First-principles data

| formula | space group | case | functional | result | experiment |
|---|---|---|---|---|---|
| WMo2Se6 | Cm | - | PBE+D3(BJ) | lattice parameter a 12.83 Å; lattice constant b 3.285 Å; length of lattice vector c 9.890 Å; calculated density 7.931 g/cm³; mean NN distance 2.529 Å; cell angle beta (conventional cell) 121.4 ° | - |
| Sn2Si3C4Ge | Cm | - | PBE | lattice parameter a 11.11 Å; lattice constant b 3.255 Å; length of lattice vector c 8.912 Å | - |
| trigonal AlGa<sub>2</sub>Sb<sub>3</sub> | P3m1, trigonal | - | PBE | lattice parameter a 4.400 Å; length of lattice vector c 10.77 Å | - |
| trigonal In<sub>3</sub>Ag<sub>5</sub> | P-3m1, trigonal | Pb<sub>Ag</sub> (site 2 of 3), 1 in 20 | PBE | lattice parameter a 3.135 Å; length of lattice vector c 20.22 Å; average distance from the dopant site to its 12 nearest neighbors 3.076 Å; ΔV<sub>atom</sub>/V<sub>atom</sub> 1.689 % | - |
| W3MoS3Se5 | P3m1 | P substituting for Se (site 4 of 5), 1 in 15 | PBE+D3(BJ) | lattice parameter a 3.229 Å; length of lattice vector c 24.85 Å; average distance from the dopant site to its 3 nearest neighbors 2.405 Å; ΔV<sub>atom</sub>/V<sub>atom</sub> -0.939 % | - |
| ZnGeO<sub>3</sub> ilmenite | - | Si<sub>Ge</sub>, 1 in 8 | PBE | lattice parameter a 5.015 Å; length of lattice vector c 14.05 Å; average distance from the dopant site to its 6 nearest neighbors 1.830 Å; ΔV<sub>atom</sub>/V<sub>atom</sub> -1.107 % | - |
| 1T-ZrTe<sub>2</sub> | - | Cl<sub>Te</sub>, 1 in 18 | r2SCAN+D3(BJ) | lattice parameter a 3.964 Å; length of lattice vector c 6.744 Å; average distance from the dopant site to its 3 nearest neighbors 2.731 Å; ΔV<sub>atom</sub>/V<sub>atom</sub> -0.653 % | - |
| rock-salt CaSe | - | - | r2SCAN | lattice parameter a 5.943 Å; calculated density 3.766 g/cm³; mean NN distance 2.972 Å; average bond length from Ca to its 6 closest atoms 2.972 Å | a = 5.91 Å (rocksalt), density 3.806 g/cm³ |
| cubic In | Im-3m, cubic | - | PBE | lattice parameter a 3.815 Å; calculated density 6.868 g/cm³; mean NN distance 3.304 Å; smallest interatomic separation 3.304 Å | In (face-centred tetragonal, I4/mmm): density 7.31 g/cm³ (293 K) |
| monoclinic MoNbS<sub>4</sub> | Cm, monoclinic | Te<sub>S</sub> (site 3 of 4), 1 in 24 | r2SCAN+D3(BJ) | lattice parameter a 12.31 Å; lattice constant b 3.276 Å; length of lattice vector c 5.679 Å; average distance from the dopant site to its 3 nearest neighbors 2.731 Å; ΔV<sub>atom</sub>/V<sub>atom</sub> 2.053 % | - |
| tetragonal Al<sub>4</sub>CuRu | I422, tetragonal | Ni<sub>Cu</sub>, 1 in 4 | PBEsol | lattice parameter a 5.915 Å; length of lattice vector c 5.175 Å; average distance from the dopant site to its 10 nearest neighbors 2.500 Å; ΔV<sub>atom</sub>/V<sub>atom</sub> 0.159 % | - |
| zinc-blende ZnS | - | - | r2SCAN | lattice parameter a 5.389 Å; calculated density 4.135 g/cm³; mean NN distance 2.334 Å; smallest interatomic separation 2.334 Å | a = 5.41 Å (quoted from Landolt-Börnstein), density 4 g/cm³ (sphalerite, specific gravity) |
| FeB-type TiSi | - | - | PBE | lattice parameter a 6.535 Å; lattice constant b 3.646 Å; length of lattice vector c 5.006 Å | a = 6.55, b = 3.64, c = 4.99 Å (published cell of synthetic TiSi, on the paper's own axes) |
| AlN | F-43m | - | PBE | lattice parameter a 4.403 Å; calculated density 3.190 g/cm³; mean NN distance 1.906 Å; average bond length from Al to its 4 closest atoms 1.906 Å | a = 4.38 Å (zincblende); AlN (point group 6mm, P63mc): density 3.26 g/cm³ |
| trigonal ordered AlTe<sub>0.25</sub>Se<sub>0.5</sub>S<sub>0.25</sub> | P3m1, trigonal | Bi<sub>Se</sub> (site 2 of 2), 1 in 8 | PBE+D3(BJ) | lattice parameter a 3.770 Å; length of lattice vector c 16.66 Å; average distance from the dopant site to its 3 nearest neighbors 2.762 Å; ΔV<sub>atom</sub>/V<sub>atom</sub> 1.771 % | - |
| Cd2Hg2SeTe3 | R3m | Sb substituting for Hg (next to 4 Te), 1 in 8 | r2SCAN | lattice parameter a 4.596 Å; length of lattice vector c 45.28 Å; average distance from the dopant site to its 4 nearest neighbors 2.999 Å; ΔV<sub>atom</sub>/V<sub>atom</sub> 1.967 % | - |